Simulation summary

compound, space group, case, theory, remark, result, lab value
GeIn4STe6, "P-3m1, No. 164", -, v2-sregTM, -, calculated energy band gap 0.00 eV, -
Co2HfP2, "P-3m1, No. 164", -, DFT-PBEsol, -, volume per atom 13.5 Å^3/atom, -
bismuth sulfide (Bi2S3), "Pccn, No. 56", "+2.4% (001) biaxial strain, out-of-plane dimension fixed", DFT-PBEsol, doubtful, average electron effective mass 0.31 m0, "Bi2S3 (Pnma): electron mass = 0.76 m_e (polycrystal, 3.4e+19 carriers per cm³, 295 K)"
SnAl2MgO6, "P-3m1, No. 164", -, HSE06+D3, -, lattice parameter a 3.070 angstrom; unit-cell parameter c 13.75 angstrom; ρ 4.334 g/cm^3; average nearest-neighbor distance ⟨dNN⟩ 1.870 angstrom, -